At the PBE0 level, BaAgBi in P6_3/mmc ((11-20) plane strained biaxially by +1.5%) (remark: doubtful: the k-points may have missed a band edge, or a crossing of bands) shows a calculated band gap of 0.63 eV.
According to r2SCAN, Ti2Nb2WRu3 in P4mm (P4mm order with 17% unlike pairs) has a lattice constant a of 3.131 Å, a lattice constant c of 12.60 Å, a density of 10.33 g/cm³ and a mean distance to the nearest neighbour of 2.699 Å.
At the rVV10 level, Re2SSeTe2 in P3m1 (remark: without LO-TO splitting) shows a highest zone-center phonon of 348 cm⁻¹.
Measurements on Mg4Ta2O9 (P-3c1) find a volume of 10.82 Å³/atom (diffraction). According to SevenNet-l3i5 (machine-learned potential), Mg4Ta2O9 in P321 has a volume of 11.5 Å³ per atom.
At the PET-OMAD-S+D3(BJ) (machine-learned potential) level, K2LiGaF6 in Fm-3m (at 10 GPa) shows a volume of 10.7 Å³ per atom.
At the PBEsol+D3(BJ) level, GaSe in F-43m shows a density of states within about 0.2 eV of the Fermi level of 0.841 states/eV per atom, a mean Fermi velocity of 4.055 10⁵ m/s and an energy relative to the I4/mmm structure of 333.9 meV/atom.
At the PBEsol level, MgMnSi in P4/nmm shows a formation energy of -0.26 eV per atom.
According to r2SCAN, BaNiO3 in P6_3mc has a calculated smallest direct gap of 1.716 eV.
According to HSE06+D3, ZrS2I2 in P-1 has a lattice constant a of 7.170 Å, a lattice constant b of 7.186 Å, a lattice constant c of 8.043 Å, a density of 4.279 g/cm³, a mean distance to the nearest neighbour of 2.509 Å and a shortest distance from Zr to its first shell of neighbours of 2.577 Å.
According to r2SCAN, IrMn in P4/mmm has a magnetic moment of 0.00 μB per atom.
At the r2SCAN+rVV10 level, LaCoSn6 in P4/mmm (at p = 1 GPa) shows a density of states within about 0.2 eV of the Fermi level of 0.790 states/eV per atom.
According to r2SCAN, LiYbSe2 in R-3m (using the LiYbS2 cell parameters) (remark: 4f levels left out) has a calculated band gap of 1.50 eV.
According to LDA, Ti2Ag3 in P4/nmm (remark: doubtful: it includes the strain energy of another functional's geometry) has an energy relative to the I4/mmm structure of -93.40 meV/atom.
At the LAK level, Al8SiCN4S2 in Amm2 shows a density of states within about 0.4 eV of the Fermi level of 0.084 states/eV per atom.
At the r2SCAN+D3(BJ) level, Ga3AlTeSe3 in P3m1 ((0001) plane strained biaxially by +0.5%) shows a calculated band gap of 0.82 eV.
At the revTPSS level, AlBN2 in Pmm2 (at p = 6 GPa) shows an electron effective mass of 0.58 electron masses.
According to SevenNet-l3i5 (machine-learned potential), Mg4Ge3Se5Te2 in R3m has a lowest optical phonon at the zone centre (negative if imaginary) of -43.74 cm⁻¹.
According to PBEsol, Pb2CdSeO6 in Fm-3m has a formation energy of -0.90 eV per atom.
When C5H8F4N2O (C2/c) is measured, the volume is 9.04 Å³/atom (93 K, diffraction). According to r2SCAN+rVV10, C5H8F4N2O in C2/c has a volume of 8.5 Å³ per atom.
According to r2SCAN, MoCo2PtSi5 in Cm (using the MoCo2NiSi5 cell parameters) has a mean distance to the nearest neighbour of 2.290 Å and a mean distance from the Pt site to its 8 nearest neighbours of 2.428 Å.
At the PET-OMAD-S (machine-learned potential) level, Mg4CuGa in I422 shows a volume of 18.7 Å³ per atom.
According to PET-OMat-S (machine-learned potential), Ti2HfC in P6_3/mmc (remark: without LO-TO splitting) has a highest zone-center phonon of 616 cm⁻¹.
At the HSE06 level, Pd3Ag2 in P4/mmm ((001) plane strained biaxially by -1%) shows a calculated band gap of 0.00 eV.
At the PBEsol level, Y4Ir7Pb6 in Im-3m (ε_[001] = +1%, uniaxial) shows a volume of 20.2 Å³ per atom.